When MoN (P63mc) is measured, the volume is 10.01 Å³/atom (diffraction). MS2 predicts that zincblende molybdenum mononitride has a volume per atom of 12.4 A^3/atom.
PBEsol predicts that CaSeF6 (C2/m) has a volume per atom of 17.2 A^3/atom.
r²SCAN+rVV10 predicts that ZrMoSe2Te2 (P-3m1, #164) has a volume per atom of 24.9 A^3/atom.
PET-OMat-S+D3(BJ) (machine-learned potential) gives bromoform (CHBr3) (P63, #173) (at 8 gigapascals) a volume per atom of 17.4 A^3/atom.
PET-OMat-S (machine-learned potential) predicts that Ta2Nb2Ir5 (Immm) has a volume per atom of 16.1 A^3/atom.
r²SCAN+D3(BJ) gives Cu2AsCl (P3m1) (at 4.5 GPa) a volume per atom of 15.8 A^3/atom.
r²SCAN+D3(BJ) gives Na2La2SbCl5 (I4/mmm, #139) a volume per atom of 33.8 A^3/atom.
PBEsol predicts that MoGa12 (Im-3) has a volume per atom of 16.6 A^3/atom.
PBEsol predicts that SrPtIn6 (P4/mmm, #123) has a volume per atom of 25.4 A^3/atom.
In the lab, PuSb (Fm-3m) shows a volume of 30.15 Å³/atom (diffraction). r²SCAN gives PuSb (Fm-3m) a volume per atom of 31.6 A^3/atom.
PET-OMat-S (machine-learned potential) predicts that RhPt5 (P4/mmm, #123) has a volume per atom of 15.4 A^3/atom.
r²SCAN predicts that Ca2FeRu3Si2P2 (C2) has a volume per atom of 15.9 A^3/atom.